Simulation summary

Crystal	Symmetry	Case	expt.	Theory	Remark	Result
cubic NiSb (nickel monoantimonide)	F-43m, #216	-	NiSb (P63/mmc): volume 17.22 Å³/atom (diffraction)	DFT (PBEsol)	-	V/N 22 A^3/atom
β-elemental tin	I41/amd, #141	at p = 3 GPa	-	DFT (PBEsol)	-	relative volume change -4.605 %
monoclinic HfZrTiSiO8	P2, #3	under biaxial strain of +1% in the (100) plane	-	DFT (PBEsol)	doubtful	me* 1.05 mₑ
Ge2SSe	-	sheet	-	DFT (PBEsol)	-	valence band maximum below the vacuum level 4.4 eV
SrNbSbS6	P312	+3% uniaxial strain along [0001], other dimensions held	-	DFT (PBEsol)	doubtful	DOS within ~0.2 eV of EF 0.112 states/eV per atom
orthorhombic Cs4Sn3S3	Fmm2, #42	-	-	r2SCAN meta-GGA	doubtful	DOS within ~0.2 eV of EF 0.293 states/eV per atom
cubic tripotassium bismuthide	-	uniaxially strained by +1% along [110]	unstrained K3Bi (P63/mmc): volume 45.17 Å³/atom (diffraction)	rev-vdW-DF2	-	V/N 41 A^3/atom
orthorhombic Ga4AlAs4Sb	Imm2, #44	uniaxially strained by -1.2% along [001]	-	PET-MAD-S 1.6 (machine-learned potential)	-	V/N 24 A^3/atom
HfSn2S5Se	-	sheet, -1.5% biaxial strain in its plane	-	r2SCAN meta-GGA	-	mean nearest-neighbour distance 2.555 Å; out-of-plane distance between the outermost atoms 3.162 Å; smallest first-neighbour distance of selenium 2.645 Å; longest center-to-vertex distance in the Se coordination polyhedron 2.737 Å
gamma-Cu3Sn	-	-	-	DFT-LDA	-	DOS within ~0.2 eV of EF 0.202 states/eV per atom; ⟨vF⟩ 12.80 10⁵ m/s
tetragonal InBi (indium monobismuthide)	P4/nmm, #129	under biaxial strain of +1.5% in the (001) plane	-	DFT (PBE)	-	DOS within ~0.2 eV of EF 0.322 states/eV per atom
tetragonal VAu4	I4/m, #87	under biaxial strain of +1.2% in the (110) plane	-	DFT (PBE)	-	V/N 17 A^3/atom
monoclinic GeSn3	P2/m, #10	-	-	PET-OMAD-S (machine-learned potential)	-	G_Hill 19.01 GPa; Hill-averaged Young's modulus 49.79 GPa; isotropic Poisson ratio (VRH) 0.310; empirical Vickers hardness estimate 2.870 GPa; polycrystalline longitudinal sound velocity 3.502 km/s; transverse elastic wave velocity in the polycrystal 1.839 km/s
C1b MnPtSb	-	-	volume 19.81 Å³/atom (diffraction)	DFT (PBE)	-	V/N 20 A^3/atom
zinc-blende ZnS	F-43m	-	volume 20.51 Å³/atom (diffraction)	DFT (PBE)	-	V/N 20 A^3/atom
CdZnO2	R3m	at 8 GPa	-	PET-OMat-S (machine-learned potential)	-	V/N 14 A^3/atom
orthorhombic HfTiO4 (hafnium titanate)	Cmmm, #65	-	-	PBEsol+U	-	calculated minimum direct band gap 2.615 eV
trigonal Sn5Si3	P3m1, #156	at p = 2 GPa	-	DFT (PBE)	-	DOS within ~0.2 eV of EF 0.170 states/eV per atom
cubic GeC7	P-43m, #215	under biaxial strain of +0.5% in the (001) plane	-	GFN1-xTB (tight binding)	-	me* 0.58 mₑ
trigonal Cd2Zn2S3Se	P3m1, #156	+1.5% biaxial (0001) strain at constant perpendicular cell length	-	MACE-MPA-0 (machine-learned potential)	-	strain energy 3.884 meV atom⁻¹; average in-plane stress (tensile positive) 1.665 GPa
Ta	Im-3m	-	plasma energy 7.2 eV (295 K, Drude fit)	DFT (PBEsol)	-	DOS within ~0.2 eV of EF 1.306 states/eV per atom; ⟨vF⟩ 6.118 10⁵ m/s; Drude plasma energy ħω_p averaged over directions 9.088 eV; directionally averaged resistivity–mean free path product 4.128 10⁻¹⁶ Ω m²
cubic Al2AsSb	F-43m, #216	under biaxial strain of -1.5% in the (001) plane	-	HSE06@PBE	-	calculated minimum direct band gap 1.131 eV
rhombohedral SnSi3	R3m, #160	under biaxial strain of -0.75% in the (0001) plane	-	DFT (PBEsol)	-	a-axis length 4.004 Å; length of lattice vector c 39.85 Å; density ρ 3.655 g/cm^3; mean nearest-neighbour distance 2.421 Å; smallest first-neighbour distance of tin 2.519 Å; longest center-to-vertex distance in the Sn coordination polyhedron 2.594 Å
Hf2Zr2CN3	R3m	+2% uniaxial strain along [0001]	-	DFT (PBEsol)	-	DOS within ~0.2 eV of EF 0.276 states/eV per atom; strain energy 5.209 meV atom⁻¹; σ_uniaxial (tensile > 0) 7.316 GPa
hexagonal K5LiSe3	P-62m, #189	-	-	r2SCAN meta-GGA	-	density ρ 2.297 g/cm^3; mean nearest-neighbour distance 2.933 Å; a-axis length 8.734 Å; length of lattice vector c 4.806 Å; mean distance d_avg of the 3 nearest atoms from the Li site 2.483 Å
SnSi3C4	Amm2	+4.5% uniaxial strain along [001], other dimensions held	-	DFT (PBE)	-	calculated E_gap 0.7 eV
tetragonal BaCu3Ga4	P4/mmm, #123	under biaxial strain of +0.5% in the (001) plane	-	WC	-	DOS within ~0.2 eV of EF 0.442 states/eV per atom
Cu2NiO3	P42/mmc	-	-	DFT (PBE)	-	V/N 11 A^3/atom
hexagonal SrGa2 (strontium digallide)	P6/mmm, #191	uniaxially strained by -3% along [1-100]	-	SCAN	doubtful	strain energy 9.499 meV atom⁻¹
tetragonal CdZnS2	P-4m2, #115	using the CdZnSe2 cell parameters	-	DFT (PBEsol)	-	me* 0.11 mₑ
AlCl3 (aluminium trichloride)	-	two-dimensional (2D) nanosheet, in-plane εxx = εyy = +1%	-	HSE06@PBE	-	electron affinity (EA) 2.1 eV
rhombohedral SnO2 (tin(IV) oxide)	R32, #155	-	-	PBE+D3	-	wavenumber of the lowest-lying optical phonon at the Brillouin zone centre (negative if imaginary) -65.45 cm^-1